Calculated properties

SevenNet-l3i5 (machine-learned potential) predicts that strontium magnesium oxide (SrMgO2) (R-3m, rhombohedral) has a V/N of 13.5 Å³/atom.
PBE+D3(BJ) gives coesite (SiO2) (C2/c, monoclinic) a V/N of 11.5 Å³/atom. As measured, it has a volume of 11.38 Å³/atom (diffraction).
DFT-PBEsol gives niobium platinum silicide (Nb3PtSi4) (Pm, monoclinic) a calculated density of 8.078 g/cc, a mean distance to the closest neighbouring atom of 2.478 Å, a unit-cell edge length a of 5.095 Å, a b-axis length of 3.784 Å, a lattice constant c of 6.297 Å and a β (conventional cell) of 97.08 degrees.
DFT-PBE gives strontium cobalt boride (SrCo6B4) (P6/mmm, hexagonal) a V/N of 11.7 Å³/atom.